DFT results

We ran AM05 on CdS4Sn3 (P-43m, No. 215) and found that its volume per atom is 32.0 Å³ per atom.
When IrMoRhW (Pmmm, No. 47) is calculated with LDA, the volume per atom is 14.3 Å³ per atom.
When FeHOSe (Pm, No. 6) (biaxially strained by -3% in the (010) plane) is calculated with r2SCAN, the volume per atom is 13.3 Å³ per atom.
We ran PET-OMAD-S (machine-learned potential) on N5Nb2Ta2V (P-6m2, No. 187) (+3% equibiaxial strain in (0001), other strain components zero) and found that its strain-induced change in total energy is 38.55 meV/atom and its ⟨σ∥⟩ (tension positive) is 18.79 GPa.
When AlLiSe2 (I-42d, No. 122) is calculated with PBEsol, the heat of formation is -1.05 eV atom⁻¹.
When AlAs6In6P (R3m, No. 160) is calculated with SOGGA, the volume per atom is 26.7 Å³ per atom.
When CoFePd6 (P4/mmm, No. 123) is calculated with rVV10, the electronic DOS in a window of about ±0.2 eV centered on the Fermi energy is 1.170 states/eV per atom, the spin polarization ratio near the Fermi energy is -59.78 %, the modulus of rigidity (Hill average) is 62.34 GPa, the polycrystalline Young's modulus (Hill) is 166.0 GPa, the C11 is 213.6 GPa and the C12 is 138.0 GPa.
We ran HSE06 on Sr2Pt3ZnGe4 (P-4m2) and found that its volume per atom is 19.8 Å³ per atom.
We ran EAM (force field) on Pd2Pt13 (P-1, No. 2) and found that its K0 is 284 GPa.
We ran PBEsol on Sn2Pb2HgTe5 (Cm) and found that its crystal density is 7.942 g cm⁻³, its mean nearest-neighbor separation is 3.095 Å, its lattice constant a is 14.73 Å, its b is 4.448 Å, its lattice constant c is 10.82 Å and its angle β between the conventional lattice vectors a and c is 118.5 deg.
We ran PET-OMat-S (machine-learned potential) on CoFe2MnNi (P4mm, No. 99) and found that its C44 is 101.4 GPa, its Voigt-Reuss-Hill Poisson ratio ν_VRH is 0.296, its vL (polycrystal) is 4.976 km/s, its S-wave velocity of the polycrystalline material is 2.676 km/s and its ΘD (elastic) is 397.4 K.
We ran HSE06 on Ag3P11 (Cm, No. 8) (+2% equibiaxial strain in (100), other strain components zero) and found that its calculated bandgap is 1.60 eV.
In the lab, C20H17ClN2O4 (P1) at ambient pressure shows a volume of 10.29 Å³/atom (296 K, diffraction). We ran MACE-MPA-0+D3(BJ) (machine-learned potential) on C20H17ClN2O4 (P1, No. 1) (under 8 GPa pressure) and found that its volume per atom is 7.9 Å³ per atom.
When Se2TeZn3 (I-4m2, No. 119) (+1% strain applied along the [100] axis) is calculated with Stillinger-Weber (force field), the volume per atom is 24.8 Å³ per atom.
When Ta3Ru (P4/mmm) is calculated with LDA, the calculated bandgap is 0.00 eV.
We ran PBEsol+SOC on CCuMnSc2 (P4/mmm, No. 123) (remark: not the ground state) and found that its magnetic moment per atom is 0.26 μB per atom.